Simulation summary

PET-OMat-S (machine-learned potential) run on ZrPtPd2Si4 (Pm), at 8 GPa finished: volume = 14.8 Å³ per atom
PBE run on cubic CFe2Zr (Fm-3m, cubic) (remark: doubtful: it includes the strain energy of another functional's geometry) finished: formation energy = 0.88 eV per atom
PBE run on TiSiO4 (R-3m) finished: formation energy = -2.86 eV per atom
PBEsol run on hexagonal NTi (P63/mmc, hexagonal) finished: density = 5.352 g/cm³, mean distance to the nearest neighbour = 2.119 Å, lattice constant a = 2.906 Å, lattice constant c = 10.50 Å, mean distance from the Ti site to its 6 nearest neighbours = 2.130 Å; vs measured: NTi (Fm-3m): density 5.39 g/cm³
LDA run on TiTaW2 (P4/mmm) finished: formation energy = -0.04 eV per atom
WC run on PtCu6 (R-3m) finished: density of states within about 0.2 eV of the Fermi level = 0.333 states/eV per atom
PBEsol run on orthorhombic O4TiW (Cmmm, orthorhombic) finished: calculated band gap = 0.00 eV
GW (G0W0 from PBE) run on C (Fd-3m), -1.5% biaxial strain in the (001) plane finished: calculated smallest direct gap = 7.311 eV; vs measured: unstrained C (diamond, Fd-3m): smallest direct gap 7.35 eV
PBE run on Ruddlesden-Popper Sr2TiO4 (I4/mmm), at 4 GPa finished: shear modulus (Hill average) = 79.67 GPa, Young's modulus (Hill average) = 201.9 GPa, elastic constant C11 = 267.9 GPa, elastic constant C12 = 73.61 GPa, elastic constant C13 = 89.45 GPa
PBE+D3(BJ) run on monoclinic S2Se2SnTi (P2/m, monoclinic), (100) biaxial strain, ε = -3% finished: lattice constant a = 5.992 Å, lattice constant b = 3.451 Å, lattice constant c = 6.204 Å, density = 5.031 g/cm³, mean distance to the nearest neighbour = 2.491 Å, shortest distance from Sn to its first shell of neighbours = 2.543 Å
LDA run on MnCo3 (C2/m) (remark: doubtful: the run may have ended in a false, metastable or unconverged electronic or spin state) finished: magnetic moment = 0.00 μB per atom; vs measured: Co0.75Mn0.25 (alloy, Fm-3m): saturation moment per atom 0.5 μB (magnetisation)
AM05 run on trigonal AsCd2Cl (P3m1, trigonal) finished: formation energy = -0.32 eV per atom
PBE run on δ-HfN finished: Poisson's ratio (Hill average) = 0.255, longitudinal speed of sound in a polycrystal = 5.941 km/s, transverse speed of sound in a polycrystal = 3.408 km/s, elastic Debye temperature = 497.1 K; vs measured: Poisson's ratio 0.25 (cubic), Debye temperature 421 K (B1, calorimetric, computed per mole of metal atoms, not per mole of all atoms, low-temperature specific heat)
PET-OMat-S (machine-learned potential) run on Au (Fm-3m), -1.6% uniaxial strain along [001] finished: volume = 17.9 Å³ per atom; vs measured: unstrained Au (Fm-3m): volume 16.88 Å³/atom (293 K, diffraction)
PET-OMat-S (machine-learned potential) run on hexagonal Pd3Si2 (P-6m2, hexagonal) (remark: without LO-TO splitting) finished: highest zone-center phonon = 398 cm⁻¹
rVV10 run on CsCl-type HgLi (Pm-3m, cubic), uniaxial [110] strain of +1.5%, laterally clamped finished: density of states within about 0.2 eV of the Fermi level = 0.328 states/eV per atom, mean Fermi velocity = 11.24 10⁵ m/s, energy relative to the unstrained cell = 0.691 meV/atom, uniaxial stress, positive in tension = 0.779 GPa
PBEsol run on CrTe2, two-dimensional (2D) nanosheet, +0.8% uniaxial strain along the shortest lattice vector finished: calculated band gap = 0.00 eV
PBE run on orthorhombic HfO5W (Pmm2, orthorhombic) finished: volume = 14.5 Å³ per atom
PBE run on orthorhombic PtSi2Ti (Pmn21, orthorhombic), (001) biaxial strain, ε = +1.5% finished: lattice constant a = 4.103 Å, lattice constant b = 5.742 Å, lattice constant c = 5.044 Å, density = 8.359 g/cm³, mean distance to the nearest neighbour = 2.549 Å, shortest distance from Ti to its first shell of neighbours = 2.604 Å
rSCAN run on cubic FHfN (F-43m, cubic) finished: lowest optical phonon at the zone centre (negative if imaginary) = 256.6 cm⁻¹
r2SCAN run on MAX-phase CGaMo2, (0001) biaxial strain, ε = -1.2% finished: density of states within about 0.2 eV of the Fermi level = 0.528 states/eV per atom
PET-OMat-S (machine-learned potential) run on Al3InN4 (Pm-3m), -1% uniaxial strain along [110] (remark: without LO-TO splitting) finished: highest zone-center phonon = 749 cm⁻¹
r2SCAN run on GeSSe, two-dimensional (2D) nanosheet, uniaxially strained in-plane by +2.4%, normal to a shortest lattice vector, remaining dimensions unchanged (remark: doubtful) finished: ionization energy = 6.04 eV
PBE run on hexagonal N2TaZr (P-6m2, hexagonal), uniaxial [11-20] strain of -2.25%, laterally clamped finished: lowest optical phonon at the zone centre (negative if imaginary) = 138.9 cm⁻¹
PET-OMAD-S (machine-learned potential) run on InGaSe2 (P4/mmm), +4.5% biaxial strain in the (001) plane (remark: without LO-TO splitting) finished: highest zone-center phonon = 186 cm⁻¹
PBE+D3(BJ) run on trigonal Se4TaW (P-3m1, trigonal), -0.8% strain applied along the [1-100] axis finished: density of states within about 0.4 eV of the Fermi level = 0.353 states/eV per atom, energy relative to the unstrained cell = 0.718 meV/atom, uniaxial stress, positive in tension = -1.314 GPa
HSE06 run on cubic Cs2F6MoZn (Fm-3m, cubic) finished: calculated band gap = 0.00 eV
optB88-vdW run on hexagonal CoSn (P63/mmc, hexagonal) finished: density of states at the Fermi level = 0.789 states/eV per atom, mean Fermi velocity = 4.459 10⁵ m/s, spin polarisation near the Fermi level = -35.87 %, largest spin moment on one atom = 0.814 μB
PBE+D3(BJ) run on hexagonal AlBNP (P-6m2, hexagonal), shear strain of +3% between the [1-100] and [11-20] directions (remark: doubtful) finished: mean electronic relative permittivity = 11.29
LDA run on hexagonal C2MnV (P-6m2, hexagonal), -1% strain applied along the [0001] axis finished: density of states within about 0.2 eV of the Fermi level = 0.365 states/eV per atom, mean Fermi velocity = 2.394 10⁵ m/s, energy relative to the unstrained cell = 2.063 meV/atom, uniaxial stress, positive in tension = -7.196 GPa
PBEsol run on hexagonal GeIr2Pd2Si (P-6m2, hexagonal) finished: density of states within about 0.2 eV of the Fermi level = 0.504 states/eV per atom
SevenNet-l3i5 (machine-learned potential) run on orthorhombic ordered Ti0.5Zr0.5O2 (Pmn21, orthorhombic) finished: formation energy = -3.12 eV per atom; vs measured: ZrTiO4 (Pbcn): formation enthalpy -2024.1 kJ/mol, or -3.4964 eV/atom (298 K)